compound, symmetry, case, method, result, observed
GeSnC, P2/c, -, GGA-PBEsol, average volume per atom 19.3 Å³/atom, -
Ga2Li2Se3Te, C2, -, r²SCAN, reciprocal of the direction-averaged inverse hole effective mass 0.465 m₀; G_VRH 18.00 GPa; VRH-averaged elastic modulus E 46.47 GPa; VRH Poisson's ratio 0.291; longitudinal wave speed cL in a polycrystal 3.765 km s⁻¹, -
Bi2Te3-type In2Te3, -, +6.75% shear strain between [1-100] and [11-20], HSE06+D3(BJ), D(E) averaged from about 0.2 eV below to about 0.2 eV above EF 0.190 states/eV per atom; energy relative to the unstrained structure 11.32 meV per atom; σ_shear 1.851 GPa, -
Mg3Ag5, C2/m, -, HSE03, theoretical energy band gap 0.00 eV, -
C6H4BCl3N2Se, C2/m, at 4.5 GPa, HSE06+D3(BJ), theoretical energy band gap 2.00 eV, -
Cu2Sb-type AlMnGe, P4/nmm, -, WC, D(E) averaged from about 0.2 eV below to about 0.2 eV above EF 0.536 states/eV per atom; spin polarization ratio near the Fermi energy -50.41 %; maximum local spin moment 1.744 μ_B, "ordered moment 1.4 μB (powder, for Mn, neutron diffraction)"
MgHg2SSe2, P-3m1, -, PET-MAD-S 1.6 (machine-learned potential), average volume per atom 22.1 Å³/atom, -
In7NAs6, R3m, on the lattice of In7NP6, GGA-PBEsol, D(E) averaged from about 0.4 eV below to about 0.4 eV above EF 0.072 states/eV per atom, -